Simulation summary

We ran r2SCAN+rVV10 on rhombohedral antimony(III) telluride (space group R-3m, rhombohedral) and found that its bulk modulus B is 31 GPa. Measurements on it find a bulk modulus of 30.2 GPa (powder, high-pressure X-ray diffraction).

We ran r2SCAN+rVV10 on tetragonal thallium pertechnetate and found that its bulk modulus B is 30 GPa.

When VNi3 (space group Cmcm, orthorhombic) is calculated with r2SCAN, the bulk modulus B is 240 GPa.

We ran r2SCAN on Ca3Bi2Fe2O9 (space group Cmc21, orthorhombic) and found that its bulk modulus B is 38 GPa.